monoclinic EuPtGa4 [P21/m, monoclinic] by PBE+U -> net magnetization 0.0 Bohr magnetons per atom
orthorhombic Zr3GeO8 [Pmmm, orthorhombic], on the lattice of Sn3GeO8 by r2SCAN -> ⟨dNN⟩ 1.982 Å, Zr-site bond length averaged over the 6 nearest neighbours 2.054 Å
alpha-Ga4GeO8, at 12 GPa by HSE06@PBE -> calculated Eg 4.5 eV
rock-salt InN [Fm-3m, cubic] by PBEsol -> longitudinal wave velocity of the polycrystalline aggregate 6.141 km s⁻¹, transverse acoustic velocity vT in polycrystalline form 3.516 km s⁻¹, Debye temperature from elastic constants 501.2 K, density of states N(E) averaged over approximately EF ± 0.2 eV 0.062 states/eV per atom [lab value: InN (wurtzite, P63mc): Debye temperature = 660 K (calorimetric, calorimetry)]
monoclinic Sn6SSe5 [C2/m, monoclinic] by PW91 -> ΔEf -0.5 eV/atom
Al4P2AsSb [Pmm2] by PBEsol -> length of lattice vector a 4.022 Å, lattice parameter b 8.055 Å, unit-cell edge length c 5.691 Å, calculated density 3.301 g/cc, ⟨dNN⟩ 2.434 Å
trigonal Ag2CuSn [P3m1, trigonal], at 7.5 GPa by r²SCAN+rVV10 -> density of states N(E) averaged over approximately EF ± 0.2 eV 0.316 states/eV per atom
NaLiTe2 [P63/mmc] by PBEsol -> length of lattice vector a 4.775 Å, unit-cell edge length c 11.11 Å, calculated density 4.318 g/cc, ⟨dNN⟩ 2.989 Å, shortest center-to-vertex distance in the Li coordination polyhedron 3.061 Å, d_max from Li to its first coordination shell 3.061 Å
orthorhombic InVO4 [Cmmm, orthorhombic] by PBE -> direction-averaged hole mass mh (harmonic mean) 2.017 m0
YInGeMoS8 [I-4m2] by PET-MAD-S 1.6 (machine-learned potential) -> cell volume per atom 25 Å³/atom
trigonal RbAg3O2 [P-3m1, trigonal], on the lattice of CsAg3O2 by HSE06@PBE -> calculated Eg 2.4 eV
2H-Si by HSE06 -> calculated Eg 1.0 eV [lab value: band gap = 1.2 eV (4-layer polytype, optical transmission)]
h-BN, -1.2% biaxial strain in the (0001) plane by PBE0@PBE -> calculated minimum direct energy gap 5.663 eV [lab value: BN (hexagonal (layered), P63/mmc): smallest direct gap = 6.42 eV (film, 300 K, photocurrent excitation spectroscopy)]
monoclinic CaCrSiO5 [C2/c, monoclinic] by r2SCAN -> largest local magnetic moment (spin contribution) 2.180 Bohr magnetons
orthorhombic MgZnHgTe3 [Imm2, orthorhombic], +2% biaxial strain in the (001) plane by AM05 -> direction-averaged hole mass mh (harmonic mean) 0.175 m0, E_strain 3.461 meV per atom, average in-plane normal stress (+ tensile, − compressive) 0.864 GPa
rhombohedral KYF2I2 [R3m, rhombohedral] by SevenNet-l3i5+D3(BJ) (machine-learned potential) -> softest optical mode frequency at q = 0 (negative if unstable) 35.58 cm^-1